Computed values

* LuScSi2O7 (C2): GGA-PBEsol volume 11.9 Å³/atom
* scheelite-type MoPbO4: LAK volume 15.2 Å³/atom; vs measured: volume 14.88 Å³/atom (diffraction)
* face-centered cubic Pb: PET-MAD-S 1.6 (machine-learned potential) volume 31.3 Å³/atom; vs measured: volume 30.33 Å³/atom (diffraction)
* monoclinic ordered Zr0.5Ti0.5O2 (P2/c): PET-OMat-S (machine-learned potential) volume 13.2 Å³/atom
* monoclinic Ga4In2As5P (Cm): SevenNet-l3i5 (machine-learned potential) volume 25.1 Å³/atom
* chalcopyrite AgGaSe2 (I-42d): PET-MAD-S 1.6+D3(BJ) (machine-learned potential) volume 24.4 Å³/atom; vs measured: volume 24.42 Å³/atom (diffraction)
* trigonal Sn2AuPd2 (P3m1): GGA-PBEsol volume 19.2 Å³/atom
* CoFe (Cmme): MEAM (force field) volume 11.4 Å³/atom; vs measured: CoFe (Pm-3m): volume 11.66 Å³/atom (diffraction)
* rhombohedral CdLi4P2 (R-3m): PET-MAD-S 1.6 (machine-learned potential) volume 19.2 Å³/atom
* tetragonal ordered YAl2.5In0.5 (I4/mmm): r²SCAN volume 20.0 Å³/atom
* monoclinic Hg2Mg6Cd2S8TeSe (Pm): MACE-MPA-0 (machine-learned potential) volume 26.0 Å³/atom
* SrMg2CO (P3m1): MACE-MPA-0+D3(BJ) (machine-learned potential) volume 15.1 Å³/atom